Calculated properties

BaNa2GeSSe3 (space group Cmc21) by PET-OMAD-S (machine-learned potential) => G_Hill 14.53 GPa, Hill-averaged Young's modulus 35.70 GPa, highest phonon frequency at q = 0 for the cell used in the calculation 361.2 cm⁻¹, total energy with respect to the Cm-ordered phase -2.232 meV/atom, ν_VRH 0.229, longitudinal sound speed in the polycrystalline material 3.126 km/s
La2CdS4 (lanthanum cadmium sulfide) (space group Fd-3m) by SevenNet-0 (machine-learned potential) => G_Hill 18.14 GPa, Hill-averaged Young's modulus 48.37 GPa, C11 69.23 GPa, C12 37.85 GPa, C44 19.99 GPa, ν_VRH 0.333
Be2Sn2P3Sb (space group C2) by PBEsol => G_Hill 44.77 GPa, Hill-averaged Young's modulus 110.7 GPa, ν_VRH 0.237, longitudinal sound speed in the polycrystalline material 5.323 km/s, transverse elastic wave velocity in the polycrystal 3.126 km/s
GaN (gallium nitride) (space group P4_2/mnm) by GFN1-xTB (tight binding) => G_Hill 43.94 GPa, Hill-averaged Young's modulus 113.4 GPa, C11 142.9 GPa, C12 56.73 GPa, C13 58.13 GPa, C33 187.0 GPa [measured: GaN (P63mc): shear modulus = 123 GPa (isotropic average of measured elastic constants), Young's modulus = 290 GPa]
Ba2Zr2O5 (barium zirconium oxide) (space group P4/mmm) by PBEsol => G_Hill 73.63 GPa, Hill-averaged Young's modulus 182.9 GPa, C11 313.2 GPa, C12 97.48 GPa, C13 56.72 GPa, C33 129.5 GPa
NbMoAlC (niobium molybdenum aluminum carbide) (space group P-3m1) by PET-OMAD-S (machine-learned potential) => G_Hill 106.5 GPa, Hill-averaged Young's modulus 264.7 GPa, C11 286.4 GPa, C12 93.39 GPa, C13 120.2 GPa, C33 304.1 GPa
Ir2CoPdSi2 (space group P3m1) by PET-OMat-S (machine-learned potential) => G_Hill 59.34 GPa, Hill-averaged Young's modulus 163.0 GPa, C11 323.9 GPa, C12 228.3 GPa, C13 153.4 GPa, C33 257.5 GPa
intermetallic Sc2TaCo (space group Imm2) by PET-OMat-S (machine-learned potential) => G_Hill 48.83 GPa, Hill-averaged Young's modulus 124.4 GPa, ν_VRH 0.274, longitudinal sound speed in the polycrystalline material 4.584 km/s, transverse elastic wave velocity in the polycrystal 2.559 km/s, θD^el 321.5 K
Y6As2SbBi3 (space group C2/m) by PET-MAD-S 1.6 (machine-learned potential) => G_Hill 35.91 GPa, Hill-averaged Young's modulus 88.92 GPa, ν_VRH 0.238, longitudinal sound speed in the polycrystalline material 3.898 km/s, transverse elastic wave velocity in the polycrystal 2.285 km/s, θD^el 246.0 K
AuAlSnSe4 (gold aluminum tin selenide) (space group I-4) by PET-MAD-S 1.6 (machine-learned potential) => G_Hill 5.11 GPa, Hill-averaged Young's modulus 14.58 GPa, C11 45.66 GPa, C12 21.56 GPa, C13 28.82 GPa, C33 51.90 GPa
intermetallic Ba5Sn (space group P4/mmm) by PET-OMat-S (machine-learned potential) => G_Hill 6.79 GPa, Hill-averaged Young's modulus 16.71 GPa, C11 22.18 GPa, C12 2.51 GPa, C13 7.64 GPa, C33 13.59 GPa
low cristobalite (SiO2) by r2SCAN => G_Hill 42.55 GPa, Hill-averaged Young's modulus 65.07 GPa, C11 57.93 GPa, C12 4.51 GPa, C13 -8.94 GPa [measured: shear modulus = 39.1 GPa (single crystal, Brillouin scattering), Young's modulus = 65 GPa (low cristobalite, 296 K), C11 = 59.4 GPa (single crystal, Brillouin scattering), C12 = 3.8 GPa (Brillouin scattering), C13 = -4.4 GPa (Brillouin scattering)]